Simulation summary

Ti5In4Al (P4/mmm), (101) surface, 8.7 Å film by HSEsol → calculated band gap E_g 0.00 eV
ordered W₁.₅Mo₁.₅Al (R32, #155), point defect v_W×, 32-atom cell, from the pure elements by r2SCAN → E_f 3.56 eV
CdTe (I4/m, #87) by bond-order (force field) → V/N 42.5 Å³ per atom; vs measured: CdTe (F-43m): volume 34.01 Å³/atom (diffraction)
BiSr₄Te₃ (Pm3̄m, #221), point defect Bi_Sr× (next to 6 Te), 32-atom cell by r2SCAN → density of states within about 0.4 eV of the Fermi energy 0.473 states/eV per atom
AgBa₂O₆Sb (I4/m, #87) by TM → V/N 14.5 Å³ per atom
RhCoRu2Ni2 (Cm) by r2SCAN → density of states within about 0.4 eV of the Fermi energy 1.165 states/eV per atom, spin polarisation in the vicinity of the Fermi level -10.41 %, largest on-site spin moment 2.032 Bohr magnetons
LuB2C (Pbam), Ge substituting for C, 1 in 8 by HISS → density of states within about 0.4 eV of the Fermi energy 0.141 states/eV per atom
Au₂Ga₅ (C2/c, #15), (001) face, 12.3 Å film by PBEsol → density of states within about 0.2 eV of the Fermi energy 0.330 states/eV per atom
Po3Bi2 (R-3m), sheet, 2 layers by r2SCAN+D3(BJ) → avg. NN distance r_NN 3.179 angstrom, thickness excluding van der Waals radii 18.31 angstrom, average spacing between adjacent layers 10.56 angstrom
NiPd₄, film, in (001) orientation,, about 9 Å thick ({100} on the underlying cubic axes), with Li for the outermost Pd by PBEsol+SOC → magnetization M 0.15 μB per atom
Ba₃O₆Zr₂ (I4/mmm, #139), point defect v_Ba× (8-fold site), 33-atom cell, from the pure elements by r2SCAN → E_f 2.42 eV
CaCdHP (P6₃mc, #186), point defect v_Cd×, 32-atom cell by LDA (remark: doubtful: the moment doesn't fit the electron count, so bands are partly filled on this k-mesh) → total spin moment m_s of the cell 0.774 Bohr magnetons, largest on-site spin moment 0.089 Bohr magnetons
GeS₂ (P4₂/nmc, #137), point defect Bi_Ge, 1 in 8 by r2SCAN+D3(BJ) → unit-cell parameter a 3.501 angstrom, lattice parameter c 11.35 angstrom, average distance from the dopant site to its 4 nearest neighbors 2.603 angstrom, per-atom volume change ΔV/V_0 4.329 %
Hf₃S₇SeTa (P3m1, #156) by r2SCAN+D3(BJ) → unit-cell parameter a 3.579 angstrom, lattice parameter c 23.70 angstrom
La₂MgO₆Ti (P2₁/c, #14), point defect Y_La, 1 in 8 by PBEsol → unit-cell parameter a 5.495 angstrom, b lattice parameter 5.585 angstrom, lattice parameter c 9.533 angstrom, average distance from the dopant site to its 8 nearest neighbors 2.470 angstrom, per-atom volume change ΔV/V_0 -0.679 %
CrIr2Rh (P4/mmm) by PBEsol → density of states within about 0.4 eV of the Fermi energy 0.804 states/eV per atom, spin polarisation in the vicinity of the Fermi level 37.16 %, largest on-site spin moment 1.599 Bohr magnetons
HfPtS₆Sn, point defect Sb_Pt in a sheet, 1 in 4 by N12 (remark: doubtful) → workfunction 5.61 eV
AuInMg (F4̄3m, #216), (110) face, 9.1 Å film by HSE06 → density of states within about 0.2 eV of the Fermi energy 0.323 states/eV per atom
MoNi2Al (P4/mmm), (110) surface, 3.8 Å film by r2SCAN → workfunction 4.43 eV
SeY₃ (C2/m, #12) by PBEsol → V/N 28.3 Å³ per atom
SSb₂SeTe, point defect Ge_Sb (site 4 of 6) in a sheet, 1 in 18 by LDA (remark: doubtful: the cells may differ in a second way, such as a distortion that only some of them made, so their differences needn't come from the stated change) → calculated maximum gap around the Fermi energy 0.630 eV
wolframite-type O₄ScTa, point defect Hf_Sc, 1 in 4 by r2SCAN → calculated maximum gap around the Fermi energy 4.541 eV, calculated electronic gap between occupied and empty levels 0.000 eV
Sc₃Zr, film, in (0001) orientation,, about 8 Å thick, with Hf for the outermost Sc by HSE06 → workfunction 4.38 eV
NbO₉Sr₃Ti₂ (P3̄m1, #164), point defect S_O (next to 2 Ti), 1 in 27 by HISS → density of states within about 0.4 eV of the Fermi energy 0.167 states/eV per atom
Ag₂CuSe₄Sn (I4̄2m, #121), (100) face, 5.7 Å film by PBEsol → density of states within about 0.2 eV of the Fermi energy 0.571 states/eV per atom
Ca₂CdO₃ (Immm, #71) by OFR2 → calculated smallest valence-to-conduction band gap at the same k-point 2.675 eV
Au₄In₅Sn₃ (Cm, #8), point defect Cd_In (site 3 of 5), 1 in 15 by PBEsol → density of states within about 0.4 eV of the Fermi energy 0.341 states/eV per atom
Bi₂ClEuO₄ (P4/mmm, #123), point defect Se_Cl, 1 in 4 by PBEsol → energy of substitution 2.29 eV
Ag₂CaSe₂ (P3̄m1, #164), (112̄0) face, 8.6 Å film by r2SCAN+D4 → ionization energy 4.86 eV
CuGeSr (P2₁3, #198), point defect Au_Cu, 1 in 8 by r2SCAN → energy of substitution -0.77 eV
hexagonal Gd2O2S (P-3m1), (11-20) surface, 5.7 Å film by PBEsol → magnetization M 2.80 μB per atom
Fe₂MoV (P4/mmm, #123), (110) face, 5.8 Å film by SCAN+rVV10 (remark: doubtful) → magnetization M 0.49 μB per atom